When K3AuSe2 [R-3c] is calculated with HSE06 hybrid DFT, the calculated least direct gap is 3.20 eV. We ran r2SCAN meta-GGA on MoFeB [Pnma] (no spin) and found that its bulk modulus is 329 GPa. When FeMn$_2$NaO$_6$ [Pmmn] is calculated with r2SCAN meta-GGA, the net moment is 0.00 μB per atom. We ran r2SCAN meta-GGA on Pt$_2$Ca$_2$K [I4/mmm] and found that its volume is 27.9 Å³ per atom. We ran r2SCAN meta-GGA on BiAcRa$_2$O$_6$ [P2$_1$] and found that its density is 8.79 g/cm³, its energy above competing phases is 85 meV/atom and its cohesive energy is 5.00 eV/atom. When Pt$_3$Ba$_2$O$_8$ [C2/m] is calculated with r2SCAN+rVV10, the calculated least direct gap is 1.27 eV. We ran r2SCAN meta-GGA on IrRhMn [P4mm] and found that its energy of formation is -0.30 eV per atom. We ran r2SCAN+rVV10 on Th2O3Se [P4/nmm] and found that its net moment is 0.00 μB per atom. We ran r2SCAN+D4 on antimony telluride (Sb$_2$Te$_3$) [Pmm2] and found that its net moment is 0.00 μB per atom. We ran r2SCAN+U on Cs2NiO3 [Cmcm] and found that its largest atomic moment is 1.86 μB and its magnetisation is 0.00 T. We ran r2SCAN meta-GGA on K2Li3AsTe [R-3m] and found that its calculated band gap is 0.32 eV. When lead iodide (PbI$_2$) [Pnma] is calculated with HSE06 hybrid DFT, the calculated band gap is 2.96 eV. Measurements on PbI2 (P-3m1) find a band gap of 2.32 eV (298 K, direct). When HfHgLi$_2$F$_8$ [I$\bar{4}$] is calculated with r2SCAN meta-GGA, the net moment is 0.00 μB per atom. When WNbCr$_2$O$_8$ [C2] is calculated with r2SCAN meta-GGA, the energy of formation is -2.50 eV per atom. We ran HSE06 hybrid DFT on copper thiophosphate (Cu$_3$PS$_4$) [I$\bar{4}$2m] and found that its volume is 17.6 Å³ per atom. Experimentally, Cu3PS4 (Pmn21) has a volume of 17.52 Å³/atom (diffraction). When CaCu5-type Co$_5$Y is calculated with DFT (PBE), the largest atomic moment is 1.59 μB, the magnetisation is 1.00 T, the size of the spin polarisation at Fermi level is 81 % and the lead of parallel spins over the best other order is 61 meV per magnetic atom. Experimentally, it has an ordered moment of 1.72 μB (for Co, polarized neutron diffraction) and a saturation magnetisation of 1.06 T (CaCu5 type, 298 K, spontaneous polarisation Js). When BeRe$_6$B$_2$ [I4/mcm] is calculated with r2SCAN meta-GGA, the bulk modulus is 377 GPa. We ran derived from r2SCAN and from the RPA on formation and cohesion (on PBE's orbitals) on Li$_8$N$_2$Se [I4$_1$md] and found that its correction by the RPA to the formation energy is 0.01 eV per atom. We ran r2SCAN meta-GGA on BiIn$_5$AuAg$_2$ [Ima2] and found that its net moment is 0.00 μB per atom. When AlZnPt$_2$ [Fm$\bar{3}$m] is calculated with r2SCAN meta-GGA, the net moment is 0.00 μB per atom. When CsCl-type PdSc is calculated with r2SCAN meta-GGA, the bulk modulus is 122 GPa. We ran r2SCAN+rVV10 on HgAgSBr [P2$_1$2$_1$2$_1$] and found that its volume is 26.0 Å³ per atom. Measurements on HgAgSBr (Pmma) find a volume of 26.49 Å³/atom (diffraction). We ran r2SCAN+D4 on bismuth bromide (BiBr$_3$) [Cmcm] and found that its volume is 30.1 Å³ per atom. As measured, BiBr3 (C2/m) has a volume of 36.37 Å³/atom (diffraction). When PdEu [Cmcm] is calculated with r2SCAN meta-GGA, the bulk modulus is 55 GPa. We ran r2SCAN meta-GGA on iodine dioxide (IO$_2$) [P2$_1$/c] and found that its net moment is 0.00 μB per atom. We ran a test of r2SCAN's magnetic order (no splitting calculated) on CuMgP [Pnma] and found that its mean altermagnetic splitting in HSE06 is 0.000 eV. We ran PBE0 on WScGdO$_6$ [Pna2$_1$] and found that its calculated least direct gap is 5.74 eV and its density is 7.22 g/cm³. When Au$_4$Tm$_3$ [R$\bar{3}$] is calculated with DFT (PBE) (remark: 4f levels left out), the calculated band gap is 0.00 eV. We ran r2SCAN+rVV10 on Cs2AuBrF8 [Immm] and found that its energy of formation is -1.90 eV per atom. We ran r2SCAN meta-GGA on ZnLi$_2$Ge [P6$_3$/mmc] and found that its net moment is 0.00 μB per atom. We ran r2SCAN meta-GGA on CuK$_2$P [Cmcm] and found that its electronic permittivity by r2SCAN is 5.67. We ran DFT (PBE) on KNbF6 [R3m] and found that its net moment is 0.00 μB per atom.